Task: estimate the DFT-PBEsol result for CaBi2O6 in P-31m (remark: doubtful).
Answer: hole mass (harmonic mean over directions) 3.535 m_e

Task: estimate the DFT-HSE06 result for V3W3N4 in P4mm.
Answer: density of states within about 0.4 eV of the Fermi level 0.355 states/eV per atom

Task: estimate the DFT-PBEsol result for a Ga-on-Sn substitution (next to 3 Si and 1 Sn) in Sn3GeSi12 in Cm (sublattice concentration 1/9) (remark: doubtful: the average over energy may be far from the value at the Fermi level itself, and can even change the other way).
Answer: density of states within about 0.4 eV of the Fermi level 0.099 states/eV per atom

Task: estimate the MACE-MPA-0 (machine-learned potential) result for Y3ScGe8 in C222.
Answer: volume 21.4 Å³/atom

Q: What does DFT-r2SCAN give for a (100) film of RuIn3 (about 10 Å thick, with Tl for the outermost In) (remark: doubtful)?
A: The work function is 3.96 eV.

Q: What does DFT-HSE06 give for a (110)-oriented Cu3AsTe4 surface in Pmn2_1 (film 10.9 angstroms in thickness)?
A: The density of states within about 0.2 eV of the Fermi level is 0.423 states/eV per atom.

Task: estimate the r2SCAN+SOC result for a (100)-oriented Pt2ZnGa2 surface in P4/mbm (film 6.9 angstroms in thickness) (remark: doubtful: it includes the strain energy of another functional's geometry).
Answer: surface energy 1.50 J/m2

Task: estimate the DFT-HSE06 result for a W-on-Mo substitution (site 1 of 2) in SrCaMo2O8 in I-4m2 (sublattice concentration 1/8) (remark: doubtful: two programs disagree under PBEsol).
Answer: substitution energy -0.64 eV

Q: What does DFT-HSE06 give for La2Y2AlGa3 in P-4m2 (remark: doubtful: it includes the strain energy of another functional's geometry)?
A: The energy of formation is -0.61 eV/atom.

Task: estimate the DFT-r2SCAN result for Si on a lattice site in Pt in Fm-3m (sublattice concentration 1/27) (remark: doubtful).
Answer: substitution energy -1.32 eV

Q: What does SOGGA give for a (010)-oriented Ag5Al surface in Cmmm (film 12.1 angstroms in thickness) (remark: doubtful)?
A: The density of states within about 0.2 eV of the Fermi level is 0.268 states/eV per atom.

Q: What does DFT-HSE06 give for a (10-10)-oriented film of Ca2Au6Sb (roughly 11 angstroms thick, using the ordered phase's crystallographic axes, outermost gold atoms replaced by platinum)?
A: The density of states within about 0.2 eV of the Fermi level is 0.290 states/eV per atom.

Q: What does MS0 give for neutral antisite Sn on the La sublattice (6-fold site) in La5Ga2Sn in I4/mcm (32 atoms per supercell)?
A: The density of states within about 0.4 eV of the Fermi level is 0.873 states/eV per atom.

Task: estimate the DFT-HSE06 result for a (10-10)-oriented Hf3Rh2PdAl3 surface in P-62m (film 12.3 angstroms in thickness).
Answer: calculated band gap 0.00 eV

Task: estimate the r2SCAN+SOC result for a neutral C vacancy defect (5-fold site) in Hf6C5 in R-3m (33 atoms per supercell).
Answer: density of states within about 0.4 eV of the Fermi level 0.332 states/eV per atom

Q: What does DFT-r2SCAN give for Mn5FeC2 in Pmn21 (remark: doubtful: it includes the strain energy of another functional's geometry)?
A: The energy of formation is 0.26 eV/atom.

Task: estimate the WC result for a (11-20)-oriented BaIr surface in P6_3/mmc (film 10.5 angstroms in thickness) (remark: doubtful).
Answer: density of states within about 0.2 eV of the Fermi level 0.460 states/eV per atom

Task: estimate the r2SCAN-L result for zircon-type ScVO4 in I41/amd.
Answer: calculated widest gap near the Fermi level 2.736 eV and calculated gap between filled and empty levels 2.736 eV
Experiment gives it an optical gap of 3.49 eV (77 K, lowest band of the luminescence excitation spectrum).

Q: What does r2SCAN+rVV10 give for Pt6Ir4AlCo in Amm2 (remark: not the ground state)?
A: The net moment is 0.45 μB/atom.

Q: What does PBEsol+D3(BJ) give for a neutral Lu vacancy (site 4 of 4) in Sr3Lu4O9 in R3 (32-atom cell)?
A: The calculated widest gap near the Fermi level is 3.435 eV and the calculated gap between filled and empty levels is 0.034 eV.

Q: What does rMS-RPBEl give for DyCuOSe in P4/nmm (remark: not the ground state)?
A: The net moment is 1.24 μB/atom.

Q: What does DFT-r2SCAN give for neutral antisite Pd on the Sn sublattice in Pd4NiCuSn2 in Pmmm (32 atoms per supercell) (remark: doubtful: the average over energy may be far from the value at the Fermi level itself, and can even change the other way)?
A: The density of states within about 0.4 eV of the Fermi level is 0.449 states/eV per atom.

Task: estimate the optB88-vdW result for a (101)-oriented Zr4Ru surface in I4/m (film 12.1 angstroms in thickness) (remark: doubtful: it includes the strain energy of another functional's geometry).
Answer: surface energy 2.03 J/m2

Q: What does DFT-r2SCAN give for Ga4PAs2Sb in P-4m2?
A: The calculated band gap is 0.74 eV.

Task: estimate the vdW-DF-cx result for neutral antisite Ir on the Te sublattice in Zr6IrTe2 in P31m (27-atom supercell, referenced to the pure elements) (remark: doubtful: it includes the strain energy of another functional's geometry).
Answer: defect formation energy 1.11 eV

Q: What does r2SCAN+D3(BJ)-ATM+SOC give for Cd substituting for Zn in LaAuZnAs2 in P3m1 (1 in 9)?
A: The density of states within about 0.4 eV of the Fermi level is 0.080 states/eV per atom.

Task: estimate the HLE17 result for a (010)-oriented Cd3HgS4 surface in Pmn2_1 (film 14.3 angstroms in thickness).
Answer: ionization energy 7.39 eV

Task: estimate the DFT (LDA) result for a (110)-oriented Sc4Te4Se surface in C2/m (film 7.5 angstroms in thickness).
Answer: density of states within about 0.2 eV of the Fermi level 0.687 states/eV per atom

Task: estimate the r2SCAN+D3(BJ) result for neutral interstitial Nb in YNb2Ru3 in P4/mmm (24 atoms per supercell).
Answer: density of states within about 0.4 eV of the Fermi level 0.735 states/eV per atom

Task: estimate the DFT-PBEsol result for Nb3V2Tl in Cmmm.
Answer: density of states within about 0.4 eV of the Fermi level 0.975 states/eV per atom, highest zone-centre vibration of the computed cell 263.3 cm⁻¹ and energy of mixing from V5Tl and Nb5Tl in the Cmmm structure 80.67 meV/atom

Task: estimate the TM result for a two-dimensional structure of PdSnSe4 in P2/m (1 ML).
Answer: electron affinity 5.09 eV

Task: estimate the SevenNet-l3i5 (machine-learned potential) result for a (10-10)-oriented HfV2B6 surface in P6/mmm (film 4.6 angstroms in thickness).
Answer: surface energy 3.22 J/m2